crystal, symmetry, case, method, remark, ω_max(Γ) [cm^-1], experimental value
Mg₅Zr₃, No. 139, -, PET-OMAD-S (machine-learned potential), without LO-TO splitting, 279, -
Mg₆HfO₈, No. 225, -, r2SCAN, without LO-TO splitting, 698, -
CdI2-type silicon disulfide, No. 164, "+2.25% uniaxial strain along [11-20], other dimensions held", HSE06+D3(BJ), without LO-TO splitting, 588, "unstrained SiS2 (bulk chain structure of edge-sharing tetrahedra, Ibam): highest zone-centre phonon = 630 cm⁻¹ (Raman)"
Hf₂Zr₂S₃Se₅, No. 156, +3% biaxial strain in the (0001) plane, rVV10, without LO-TO splitting, 285, -
MgRuPdIn, No. 216, -, PBEsol, without LO-TO splitting, 279, -
SrPt₂In₂, No. 139, -, PBEsol, without LO-TO splitting, 166, -
L12 zirconium trialuminide, -, on the lattice of ZrPt3, optB88-vdW, without LO-TO splitting, 330, -
HgInBr, No. 216, -, r2SCAN, without LO-TO splitting, 63, -
MgPtPd₂, No. 123, -, PET-OMAD-S (machine-learned potential), without LO-TO splitting, 269, -
WIr, No. 123, -, PET-OMAD-S (machine-learned potential), without LO-TO splitting, 162, -
PtCoO₂ delafossite, -, +3% biaxial strain in the (10-10) plane, HISS, without LO-TO splitting, 741, "unstrained PtCoO2 (delafossite, R-3m): highest zone-centre phonon = 728 cm⁻¹ (A1g, highest of Raman-active modes only, Raman scattering)"
Li5Ag, P-62m, -, HISS+SOC, without LO-TO splitting, 359, -
BaPdCdGa, No. 160, -1% uniaxial strain along [0001], HSE06, without LO-TO splitting, 159, -
BSi₂P, No. 122, at 2 GPa, PBEsol, without LO-TO splitting, 778, -
Ta₄AgPd₅, No. 65, -, PET-OMat-S (machine-learned potential), without LO-TO splitting, 192, -
AgZr₂Sn, No. 139, -, PBEsol, without LO-TO splitting, 203, -